When hexagonal Mn₅Si₃ (space group P6₃/mcm) is calculated with AM05, the spin moment at the Mn site is 1.07 Bohr magnetons. In the lab, it shows an ordered moment of 2.3 μB (for Mn, the largest of the sites' moments).
We ran vdW-DF2 on BaMn₂P₂ (space group I4/mmm) and found that its spin moment at the Mn site is 3.17 Bohr magnetons. In experiments on it, the ordered moment is 4.2 μB (ThCr2Si2-type tetragonal, powder, for Mn, neutron diffraction).